DFT-HSE06 predicts that L12 NiPt$_3$ (+6.75% shear strain between [110] and [001]) (remark: without LO-TO splitting) has a top zone-centre optical mode of 225 cm^-1.
DFT-PBEsol predicts that TaAs in I41md (+3% shear strain between [001] and [110]) (remark: without LO-TO splitting) has a top zone-centre optical mode of 263 cm^-1. Experimentally, TaAs (I41md) has a highest zone-centre phonon of 261 cm⁻¹ (at room temperature, by polarised Raman scattering, on a single crystal).
DFT-PBEsol predicts that wurtzite indium(III) antimonide in P6$_3$mc (+5.4% shear strain between [1-100] and [0001]) (remark: without LO-TO splitting) has a top zone-centre optical mode of 175 cm^-1. Experiment gives unstrained InSb (F-43m) a highest zone-centre phonon of 179.5 cm⁻¹ (300 K, THz-TDS and far-FTIR reflectivity).
r2SCAN+rVV10 gives trigonal MoNbSe$_2$Te$_2$ in P3m1 (remark: without LO-TO splitting) a top zone-centre optical mode of 312 cm^-1.